First-principles data

| Compound | Space group | Case | measured | Functional | Remark | Result |
|---|---|---|---|---|---|---|
| (01-13) Y3N2S surface | P-3m1 | - | - | r2SCAN | - | surface energy γ 1.19 J/m² |
| FeNi2Pt | P4/mmm | - | - | r2SCAN | - | maximum atomic magnetic moment μ_max 3.36 μ_B; saturation magnetization 1.26 T; magnitude of the spin polarization at the Fermi level 55 %; magnetic energy difference ΔE = E_other − EFM (lowest-energy other order) 88 meV per magnetic atom |
| MgMnS2 | Pmn21 | (130) surface | - | r2SCAN+rVV10 | - | surface energy γ 0.70 J/m² |
| Li5BaYCdBiSb3 | P3m1 | temperature: 300 | - | r2SCAN | - | lattice thermal conductivity along the most conductive direction at 300 K (BTE, r2SCAN) 1.22 W/(m·K); direction-averaged phonon thermal conductivity of the isotopically pure crystal at 300 K from the Boltzmann transport equation with r2SCAN 1.08 W/(m·K); 4-phonon to total scattering rate ratio for heat-carrying modes (phonon BTE, r2SCAN, 300 K) 14.8 %; thermal-conductivity-weighted median phonon mean free path at 300 K from r2SCAN BTE calculations 24.4 nm; κ_lat along the a axis at 300 K from the phonon Boltzmann equation in r2SCAN 1.22 W/(m·K); κ_lat,b (300 K, BTE, r2SCAN) 1.22 W/(m·K) |
| ErHgTl | P63mc | - | - | phonons alone in r2SCAN, at 300 K | - | electronic mean free path ℓ at T = 300 K calculated with r²SCAN 15.7 nm |
| SiS2F12 | R-3m | - | - | BSE on r2SCAN | - | linear dichroism at the S 1s absorption edge 2.21 Mb; energy of the first S K-edge peak below the conduction band minimum (BSE) 7.5 eV |
| Al3Ge2Sb3 | R3m | temperature: 300, mass of: Ge, mass: 122.0 | - | Boltzmann equation in the hybrid HSE06, with Ge's mass set to 122 | - | HSE06 Boltzmann-transport mean phonon thermal conductivity at 300 K with mass substitution on one element 22.90 W/(m·K); phonon thermal conductivity κph in the best heat-conducting direction at 300 K from HSE06 Boltzmann transport, with the mass of one atomic species altered 25.67 W/(m·K); lattice thermal conductivity along the least conductive direction at 300 K (BTE, HSE06, atomic mass of one element changed) 17.34 W/(m·K); ratio of maximum to minimum directional lattice thermal conductivity at 300 K from the Boltzmann transport equation with HSE06 and a modified atomic mass for one element 1.48; average isotopically pure lattice thermal conductivity at 300 K (BTE, HSE06, atomic mass of one element changed) 24.22 W/(m·K); mean relative phonon linewidth at 300 K (BTE, HSE06, one element's mass changed) 0.29 % |
| GeSe2 | P21/c | - | - | r2SCAN+rVV10 | - | K0 16 GPa |
| Ag2TeS | Cmc21 | - | - | r2SCAN+rVV10, from the optical spectrum | - | Drude plasma frequency 1.59 eV |
| Ca2V2O7 (calcium pyrovanadate) | P41212 | - | Ca2V2O7 (P-1): band gap 2.67 eV (powder, UV-visible absorption edge) | r2SCAN | - | theoretical bandgap 3.61 eV |
| Na3BiSe3 | P213 | - | - | r2SCAN | - | theoretical bandgap 2.24 eV |
| Sc4FeRu4Rh | P4/m | - | - | r2SCAN | - | average volume per atom 15.7 Å³/atom |
| SrZn(CN2)2 | Ccce | - | - | r2SCANh | - | formation enthalpy -0.53 eV/atom |
| Zn3BeSe4 | P-43m | - | - | r2SCAN | - | formation enthalpy -0.86 eV/atom |
| Ag3Au3In | Imm2 | - | - | r2SCAN | - | mass density 13.53 g/cm^3; DOS at EF 0.275 per eV per atom |
| MgAlSiBAs4 | I-4 | - | - | HSE06 | - | theoretical bandgap 1.45 eV |
| Ca4Ti2Ta3N9 | P2/m | - | - | r2SCAN | - | width of the hyperbolic energy window 0.00 eV; C*ab 10; lightness L* 54; CIELAB a* -8; CIE b* -6; lowest of the three principal plasma energies 1.60 eV |
| chalcopyrite magnesium silicon arsenide | I-42d | - | - | HSE06 | - | average volume per atom 23.4 Å³/atom |
| Ge2Si3As | R-3m | temperature: 300 | - | Boltzmann equation in r2SCAN+D4 | - | Tr(κL)/3 at 300 K from DFT (r2SCAN) and the Boltzmann transport equation 29.82 W/(m·K); mode-averaged phonon linewidth normalized by frequency at 300 K in r2SCAN with van der Waals corrections 0.3 %; relative coherence contribution to the lattice thermal conductivity at 300 K (BTE, r2SCAN) 0.00 % |
| RhIr4 | R-3m | - | - | r2SCAN | - | net magnetic moment μ 0.00 Bohr magnetons per atom |
| Nb6GaAs | Pm-3 | - | - | linear response in r2SCAN | - | λep 1.58 |
| LiGe | I41/amd | - | - | r2SCAN, for the best-conducting or the mean polarisation | above a zero of ε1 at 1.54 eV that is too damped to count | first plasmon energy Ep (best-conducting or mean polarisation) 15.48 eV |
| La2HfTiO4N2 | Pc | - | - | r2SCAN | - | average volume per atom 13.2 Å³/atom |
| Zn2BeTe3 | Cmc21 | - | - | a fit to the RPA's screening (on r2SCAN's bands) | - | inverse screening radius 1.19 Å⁻¹ |